{"formula": "lithium dimolybdate", "sg": "C2/m, #12", "xc": "HSE06", "calculated band-gap energy [eV]": 4.2}
{"formula": "KGe2SbTe4", "sg": "R-3m, #166", "xc": "HSE06", "calculated band-gap energy [eV]": 1.1}
{"formula": "zircon-type hafnium(IV) silicate", "xc": "HSE06", "calculated band-gap energy [eV]": 7.3, "experiment": "HfSiO4 (amorphous): band gap 6.0 eV"}
{"formula": "NaTl2ScF6", "sg": "Fm-3m", "xc": "HSE06", "calculated band-gap energy [eV]": 5.7}
{"formula": "LiSnBr3", "sg": "P6_3, #173", "xc": "DD-r2SCANH with spin-orbit coupling", "calculated band-gap energy [eV]": 3.7}
{"formula": "Ba2BiTaO6", "sg": "I4/m, #87", "xc": "r2SCAN", "calculated band-gap energy [eV]": 3.0, "experiment": "Ba2BiTaO6 (R-3): band gap 3.2 eV (film, 40 nm, optical absorption)"}
{"formula": "LiScH2O", "sg": "P-6m2", "xc": "r2SCAN", "calculated band-gap energy [eV]": 0.1}
{"formula": "RbICl2", "sg": "P21/c", "xc": "DD-RSH-CAM with spin-orbit coupling", "calculated band-gap energy [eV]": 4.8}
{"formula": "Li2Zn4O5", "sg": "I-4, #82", "xc": "HSE06", "calculated band-gap energy [eV]": 3.2}
{"formula": "ScAl3C3", "sg": "P6_3/mmc, #194", "xc": "r2SCAN+rVV10", "calculated band-gap energy [eV]": 0.3}
{"formula": "ErNb4C5", "sg": "P-1, #2", "xc": "r2SCAN", "remark": "4f levels left out", "calculated band-gap energy [eV]": 0.0}
{"formula": "KAuBr3", "sg": "C2/m", "xc": "HSE06", "calculated band-gap energy [eV]": 1.0}
{"formula": "lutetium lithium fluoride", "sg": "I4_1/a, #88", "xc": "r2SCAN", "calculated band-gap energy [eV]": 8.0, "experiment": "band gap 10.4 eV (scheelite, single crystal)"}
{"formula": "CaSiH6", "sg": "F-43m, #216", "xc": "HSE06", "calculated band-gap energy [eV]": 2.8}
{"formula": "CaHgOBr2", "sg": "P21/m", "xc": "DD-r2SCANH with spin-orbit coupling", "calculated band-gap energy [eV]": 4.6}
{"formula": "Li2SnO3", "sg": "C2/c", "xc": "HSE06", "calculated band-gap energy [eV]": 4.6}